formula, space group, case, functional, remark, result, experimental value
ordered InSe0.5S0.5, -, "free-standing 2D crystal, ε_biax = -1.2% in plane", DFT (LDA), -, calculated band gap 1.86 eV, -
Zr2Ti3N5, I4/mmm, -, DFT-PBEsol, -, density of states within about 0.2 eV of the Fermi level 0.415 states/eV per atom, -
Mn3Sn, I4/mmm, -, DFT-PBE, -, energy of formation 0.04 eV/atom, -
NbO4Ti, P-4m2, at a pressure of 6 GPa, PET-OMat-S (machine-learned potential), -, volume 10.2 Å³/atom, -
O4SiTi, P2_1/c, -, DFT-PBEsol, -, density 4.278 g/cm³; mean distance to the nearest neighbour 1.802 Å; lattice constant a 5.219 Å; lattice constant b 4.387 Å; lattice constant c 5.162 Å; β of the conventional cell 113.2 °, -
4H-CSi, -, -, DFT-PBEsol, -, mean electron mass 0.35 m_e, "electron mass = 0.36 m_e (4H, 300 K)"
Ba3O9Ti2Zr, Cmmm, -, DFT-r2SCAN, -, mean electron mass 0.69 m_e, -
ordered Zr0.25Ti0.75O2, P1, +1% biaxial strain parallel to (001), DFT-PBE, -, mean electron mass 0.79 m_e, -
InN, F-43m, -, rSCAN, -, volume 15.5 Å³/atom, InN (P63mc): volume = 15.39 Å³/atom (diffraction)
MoTa2, Fmmm, -, PET-OMAD-S (machine-learned potential), -, volume 16.8 Å³/atom, -
As2Ga3Sb, I-4m2, -, DFT-r2SCAN, without LO-TO splitting, top optical phonon 254 cm-1, -
TiO2, Pbcn, on the lattice of SnO2, RPBE, -, calculated smallest direct gap 2.254 eV, "unstrained TiO2 (anatase, I41/amd): smallest direct gap = 3.98 eV (experiment quoted from earlier work)"
Pb2ScTaS6, C2/m, -, DFT-PBE, -, hole mass (harmonic mean over directions) 0.489 m_e, -
Sn2PbSi5, Pm, -, PET-OMat-S (machine-learned potential), -, energy of formation 0.20 eV/atom, -
tetragonal NbRu, -, -, DFT-PBEsol, without LO-TO splitting, top optical phonon 157 cm-1, -
Rb2Te, P6_3/mmc, -, DFT (LDA), -, density 4.325 g/cm³; mean distance to the nearest neighbour 3.538 Å; lattice constant a 5.909 Å; lattice constant c 7.580 Å; mean distance from the Rb site to its first shell of neighbours 3.826 Å, Rb2Te (phase not stated): density = 3.62 g/cm³ (pycnometric)
Co2InP, P2_1, -, DFT-PBEsol, -, mean distance from the P site to its 13 nearest neighbours 2.739 Å, -
As2GaIn2N, P3m1, -, DFT-PBEsol, -, volume 22.3 Å³/atom, -
YAlN2, P-4m2, -, PET-MAD-S 1.6 (machine-learned potential), -, lowest optical phonon at the zone centre (negative if imaginary) 259.6 cm⁻¹, -
Ge4S2SeTe, Pm, +1% biaxial strain parallel to (001), rev-vdW-DF2, -, lattice constant b 3.887 Å; lattice constant c 10.94 Å; density 4.847 g/cm³; mean distance to the nearest neighbour 2.499 Å; shortest distance from Te to its first shell of neighbours 2.735 Å; strain normal to the (001) plane -0.561 %, -
ordered Cd0.2Mg0.8O, I-4m2, -0.8% biaxial strain parallel to (001), B3LYP, -, calculated band gap 3.74 eV, -
beta-BiI, C2/m, -, rev-vdW-DF2, -, hole mass (harmonic mean over directions) 0.642 m_e, -
Cs2InSbBrCl5, I4mm, -, PET-OMat-S (machine-learned potential), -, volume 37.9 Å³/atom, -
Ta2NbCrV2C4, Pm, -, WC, -, density of states within about 0.2 eV of the Fermi level 0.598 states/eV per atom; largest spin moment on one atom 0.001 μB, -
Pd, Fm-3m, -, DFT-PBEsol, -, density of states within about 0.2 eV of the Fermi level 2.138 states/eV per atom; mean Fermi velocity 2.964 10⁵ m/s; shear modulus (Hill average) 52.87 GPa; Young's modulus (Hill average) 146.1 GPa; elastic constant C11 245.5 GPa; elastic constant C12 185.2 GPa, "shear modulus = 46.15 GPa (cubic, 298 K), Young's modulus = 121 GPa (isotropic mean value), C11 = 227 GPa (cubic, single crystal, 298 K, adiabatic), C12 = 176.1 GPa (fcc)"
MgSSeZn, P3m1, -, GLLB-SC, -, hole mass (harmonic mean over directions) 0.404 m_e, -
C2NbSi, P3m1, +2% biaxial strain parallel to (0001), PET-MAD-S 1.6 (machine-learned potential), -, volume 12.6 Å³/atom, -
GeSi5N8, Pm, +2.25% biaxial strain in the (001) plane, HSE06@PBE, -, calculated band gap 5.17 eV, -
O3SrTi, Amm2, -, DFT-PBEsol, -, density 5.144 g/cm³; mean distance to the nearest neighbour 2.068 Å; lattice constant a 3.893 Å; lattice constant b 5.514 Å; lattice constant c 5.519 Å; shortest distance from Ti to another atom 1.901 Å, O3SrTi (Pm-3m): density = 5.123 g/cm³ (298 K)
Ge2SiSn3, Cm, -2.4% uniaxial deformation along [100], DFT-PBEsol, -, "density of states within about 0.2 eV of the Fermi level 0.075 states/eV per atom; energy relative to the unstrained cell 5.080 meV/atom; uniaxial stress, positive in tension -2.353 GPa", -
CdCoO5P, C2, -, PBE+U, -, net moment 0.17 μB/atom, -
GaO6Sr2Ta, I4/m, -, DFT-r2SCAN, -, calculated band gap 4.65 eV, -